| Compound | Space group | experiment | Functional | Atomic volume [A^3/atom] |
|---|---|---|---|---|
| LiZnFeV2O8 | Cm | - | r2SCAN+U | 11.3 |
| rhombohedral AsSeI | R-3m, no. 166 | AsSeI (P21/c): volume 30.09 Å³/atom (diffraction) | optB86b-vdW | 28.9 |